Calculated properties

Formula  Space group  System  Functional  Remark  Result  experiment
Ag2CdHgAs2S6  P1  -  DFT-LDA  -  ΔHf -0.30 eV atom⁻¹  -
ScGaAl2O6  P-3m1  -  DFT (PBE)  -  me* 0.43 m0  -
MgCu2-type ZrV2  -  -  r2SCAN meta-GGA  -  density of states within about 0.2 eV of the Fermi energy 2.112 states/eV per atom  -
PtCo3Ge2Si2  Amm2  -  DFT (PBE)  -  volume per atom 12.9 Å3/atom  -
NiPt  P-3m1  -  DFT (PBEsol)  -  computed band gap Eg 0.00 eV  Pt0.5Ni0.5 (alloy, disordered fcc, Fm-3m): band gap 0 eV (a metal, no gap)
ZrTiN2  R-3m  -0.8% biaxial strain in the (0001) plane  DFT (PBE)  -  density of states within about 0.2 eV of the Fermi energy 0.376 states/eV per atom; strain energy per atom 2.119 meV/atom; average in-plane stress (σxx + σyy)/2 (tensile > 0) -3.672 GPa  -
CdZn3Se2Te2  Pm  -  Stillinger-Weber (force field)  without LO-TO splitting  highest optical phonon frequency at Γ 317 cm-1  -
KLiPdBr4  Pmmm  -  DFT-LDA  -  computed minimum direct energy gap 0.541 eV  -
Cu4ICl3  P-43m  -1% biaxial strain in the (111) plane  DFT (PBEsol)  -  me* 0.19 m0  -
Ni3AgCuIn  P-6m2  -  DFT (PBEsol)  -  ΔHf 0.14 eV atom⁻¹  -
Sc2O3  R3m  -  SevenNet-l3i5+D3(BJ) (machine-learned potential)  without LO-TO splitting  highest optical phonon frequency at Γ 610 cm-1  Sc2O3 (Ia-3): highest zone-centre phonon 669 cm⁻¹ (powder, Raman)
Ba2CaTeO6  Fm-3m  at 12 GPa  DFT (PBE)  -  volume per atom 13.9 Å3/atom  -
fluorite-type SrCl2  Fm-3m  -1% biaxial strain in the (001) plane  r²SCAN+D3(BJ)-ATM  -  εs 6.9  unstrained SrCl2 (Fm-3m): static permittivity 9.19 (298 K)
Ge2SiN4  P21/m  +3% biaxial strain in the (001) plane, other dimensions held  MACE-MPA-0 (machine-learned potential)  -  strain energy per atom 27.34 meV/atom; average in-plane stress (σxx + σyy)/2 (tensile > 0) 11.19 GPa  -
half-Heusler CePdBi  -  -  DFT (PBE)  -  net magnetic moment μ 0.33 Bohr magnetons per atom  -
Cu3CSe  Amm2  -  DFT (PBE)  -  distance from Cu to its farthest first-shell neighbor 2.061 Å  -
SnSi2GeO8  C2  +3.6% uniaxial strain along [010], other dimensions held  DFT (PBEsol)  -  computed band gap Eg 3.42 eV  -
MgFe6P4  P-6m2  -  DFT (PBE)  -  net magnetic moment μ 0.00 Bohr magnetons per atom  -
SiSe2  P3221  -  MACE-MPA-0 (machine-learned potential)  -  Hill-averaged shear modulus GH 15.12 GPa; Young's modulus (Voigt–Reuss–Hill average) 37.56 GPa; elastic tensor component C11 37.80 GPa; elastic tensor component C12 16.36 GPa; elastic tensor component C13 9.33 GPa; elastic tensor component C33 79.99 GPa  -
B1 LiH  -  +1% biaxial strain in the (001) plane  AM05  -  strain energy per atom 0.469 meV/atom; average in-plane stress (σxx + σyy)/2 (tensile > 0) 0.907 GPa  -
CoNi2Cu  C2/m  -  r2SCAN meta-GGA  -  density of states within about 0.2 eV of the Fermi energy 0.854 states/eV per atom; average vF 3.244 10⁵ m/s; spin polarization P close to the Fermi level -65.90 %; largest atomic spin magnetic moment 1.871 Bohr magnetons  -
Na2CO3  C2/m  +0.75% biaxial strain in the (001) plane  r2SCAN meta-GGA  -  computed minimum direct energy gap 4.867 eV  -
Nb3W2Mo  P3m1  +1.6% uniaxial strain along [11-20], other dimensions held  DFT (PBE)  -  computed band gap Eg 0.00 eV  -
Ru2PtNiSi8  R3m  -  r2SCAN meta-GGA  -  volume per atom 14.7 Å3/atom  -